Computed values

When Rh3PrB2 (space group P6/mmm) is calculated with r²SCAN+rVV10, the volume is 13.4 Å³/atom. In the lab, it shows a volume of 13.37 Å³/atom (diffraction). When SrGa2Si2 (space group I4/mmm) is calculated with r²SCAN, the volume is 20.4 Å³/atom. When AlNaSeS (space group C2/c) is calculated with r²SCAN, the volume is 23.1 Å³/atom. When FeSb2 (space group Pnnm) (no spin) is calculated with r²SCAN, the volume is 19.8 Å³/atom. In experiments on FeSb2 (Pnnm), the volume is 20.32 Å³/atom (diffraction).